First-principles data

Q: What does HSE give for an In dopant on a Ti site (In_{Ti}) (5-fold site) in monoclinic HfTi2GeO8 (Cm, #8) (site fraction 1/6)?
A: The cell parameter a is 12.37 Å, the b-axis lattice constant is 3.833 Å, the c-axis lattice parameter is 6.611 Å, the mean dopant-site bond length (CN = 5) is 2.137 Å and the per-atom volume change ΔV/V_0 is 2.809 %.

Task: estimate the GGA-PBEsol result for half-Heusler MnAuSb.
Answer: cell parameter a 6.338 Å, calculated density 9.748 g/cm3, average distance from each atom to its closest neighbor 2.744 Å and average distance from Au to its 8 nearest neighbors 2.744 Å
When it is measured, a = 6.379 Å.

Task: estimate the r2SCAN+rVV10 result for a Sb dopant on a W site (Sb_{W}) (next to 6 Se) in trigonal WMoSeTe3 (P3m1, #156) (25% Sb-doped).
Answer: cell parameter a 3.522 Å, c-axis lattice parameter 27.99 Å, mean dopant-site bond length (CN = 6) 2.786 Å and per-atom volume change ΔV/V_0 3.030 %

Q: What does r²SCAN give for an Ag dopant on a Ni site (Ag_{Ni}) in D011 NiAl3 (site fraction 1/8)?
A: The cell parameter a is 6.622 Å, the b-axis lattice constant is 7.384 Å, the c-axis lattice parameter is 4.808 Å, the mean dopant-site bond length (CN = 9) is 2.612 Å and the per-atom volume change ΔV/V_0 is 2.619 %.

Task: estimate the r²SCAN result for a Si dopant on a Ge site (Si_{Ge}) (4-fold site) in orthorhombic Sr2AgGa4Ge3 (C222, #21) (site fraction 1/9).
Answer: cell parameter a 6.444 Å, b-axis lattice constant 6.529 Å, c-axis lattice parameter 10.28 Å, mean dopant-site bond length (CN = 4) 2.586 Å and per-atom volume change ΔV/V_0 -0.561 %

Task: estimate the r²SCAN result for NaGaTe2 (I-42d).
Answer: cell parameter a 7.151 Å and c-axis lattice parameter 10.55 Å

Task: estimate the r²SCAN result for a Bi dopant on a W site (Bi_{W}) (site 3 of 3) in tetragonal HfW3N2 (P4mm, #99) (8.33% Bi-doped).
Answer: cell parameter a 3.165 Å, c-axis lattice parameter 7.842 Å and per-atom volume change ΔV/V_0 4.141 %

Q: What does r²SCAN give for rhombohedral MgLa2CoO6 (R-3, #148)?
A: The cell parameter a is 5.483 Å and the c-axis lattice parameter is 13.18 Å.

Q: What does r²SCAN give for a Ni dopant on a Pd site (Ni_{Pd}) in tetragonal Y3PdAg2 (P4/mmm, #123) (site fraction 1/4)?
A: The cell parameter a is 3.551 Å, the c-axis lattice parameter is 10.86 Å, the mean dopant-site bond length (CN = 8) is 2.997 Å and the per-atom volume change ΔV/V_0 is -0.837 %.

Q: What does r²SCAN give for a Pt dopant on a Co site (Pt_{Co}) in tetragonal CoSn2 (I4/mcm, #140) (site fraction 1/8)?
A: The cell parameter a is 6.345 Å, the c-axis lattice parameter is 5.477 Å, the mean dopant-site bond length (CN = 10) is 2.802 Å and the per-atom volume change ΔV/V_0 is 2.018 %.

Task: estimate the r²SCAN result for a Hf dopant on a Ti site (Hf_{Ti}) in tetragonal Ti2CoPd (P4/mmm, #123) (site fraction 1/16) (remark: doubtful).
Answer: cell parameter a 2.903 Å, c-axis lattice parameter 6.906 Å, mean dopant-site bond length (CN = 12) 2.826 Å and per-atom volume change ΔV/V_0 0.788 %

Task: estimate the r2SCAN+D3(BJ) result for an I dopant on a Se site (I_{Se}) (site 3 of 4) in trigonal Mo3ReS4Se4 (P3m1, #156) (site fraction 1/12).
Answer: cell parameter a 3.243 Å, c-axis lattice parameter 25.35 Å, mean dopant-site bond length (CN = 3) 2.799 Å and per-atom volume change ΔV/V_0 1.274 %